DFT results

With DFT-PBEsol, we obtain for Ag3Mg2Sr in #191 a near-Fermi-level density of states (DOS, window half-width ≈ 0.4 eV) of 0.463 states/eV per atom. Calculations on TiMoGeC3 in P3m1 with DFT-PBEsol yield a minimum optical phonon frequency ω_min at the Γ point (imaginary modes negative) of 60.66 cm^-1. With DFT-PBEsol, we obtain for AgAuF6 in #148 (remark: doubtful) a mean clamped-ion dielectric constant of 14.25 and a mean long-wavelength refractive index of 3.775. With PET-OMAD-S (machine-learned potential), we obtain for Mg3YCu4 in P4/mmm a mean atomic volume of 16.6 Å³ per atom. With DFT (LDA), we obtain for CdAu2SiS3Te in #8 (remark: doubtful: it includes the strain energy of another functional's geometry) a formation energy from the elements of -0.25 eV per atom. Calculations on CoFe2Ge in #123 (constrained to the Fe2SiGe lattice) with DFT-HSE06 yield a net magnetic moment μ of 1.86 Bohr magnetons per atom. In experiments on unstrained CoFe2Ge (F-43m), the saturation moment per atom is 1.25 μB (polycrystal, 5 K, SQUID magnetometry at 5 T). With DFT-PBEsol, we obtain for Al3Au4 in #139 (applied [110]–[001] shear of +3.6%) a minimum optical phonon frequency ω_min at the Γ point (imaginary modes negative) of 41.28 cm^-1. With DFT-PBEsol, we obtain for Hg4S3Te in #160 a formation energy from the elements of -0.16 eV per atom.